{"compound": "CaCuHfO4", "space_group": "I4mm", "method": "GGA-PBE", "V/N [Å³/atom]": 12}
{"compound": "CoF11NaZr2", "space_group": "C2/m", "method": "PBE+U", "V/N [Å³/atom]": 15, "measured": "volume = 13.98 Å³/atom (293 K, diffraction)"}
{"compound": "Li2MnNb3O8", "space_group": "R3m", "method": "MACE-MPA-0 (machine-learned potential)", "V/N [Å³/atom]": 12}
{"compound": "AgCr2CuS8Ti2", "space_group": "Imm2", "system": "under uniaxial strain of +2% in the [100] direction", "method": "GGA-PBEsol", "V/N [Å³/atom]": 18}
{"compound": "Ge4TiV", "space_group": "F222", "system": "-0.8% isotropic strain within the (001) plane", "method": "DFT-LDA", "V/N [Å³/atom]": 14}
{"compound": "CdP2S6Sn", "space_group": "R-3", "system": "R-3 configuration, 100% heteroatomic pairs", "method": "rev-vdW-DF2", "V/N [Å³/atom]": 23}
{"compound": "RuNiAl4", "space_group": "I4/mmm", "system": "-1.5% biaxial strain in the (001) plane", "method": "PET-OMat-S (machine-learned potential)", "V/N [Å³/atom]": 16}
{"compound": "CdO2Sn", "space_group": "P4mm", "system": "under 4.5 GPa", "method": "DFT-LDA", "V/N [Å³/atom]": 15}
{"compound": "AsCa2Fe7P3", "space_group": "Pmn21", "method": "GGA-PBE", "V/N [Å³/atom]": 14}
{"compound": "ordered Mg0.25Zn0.75O", "space_group": "Cm", "system": "under uniaxial strain of -1% in the [001] direction", "method": "GGA-PBE", "V/N [Å³/atom]": 12}
{"compound": "Ba3Hf2O9Pb", "space_group": "P4/mmm", "method": "PBE+rVV10L", "V/N [Å³/atom]": 15}
{"compound": "ClGa2P", "space_group": "Pmn21", "method": "rev-vdW-DF2", "V/N [Å³/atom]": 23}
{"compound": "ordered InP0.4As0.6", "space_group": "Cm", "method": "GGA-PBEsol", "V/N [Å³/atom]": 27}
{"compound": "TiPt2NiSi4", "space_group": "Pm", "method": "GGA-PBE", "V/N [Å³/atom]": 15}
{"compound": "EuLi2", "space_group": "Fd-3m", "method": "GGA-PBEsol", "V/N [Å³/atom]": 27}
{"compound": "MoS2SnTe2", "space_group": "P-6m2", "system": "under 4.5 GPa", "method": "rev-vdW-DF2", "V/N [Å³/atom]": 22}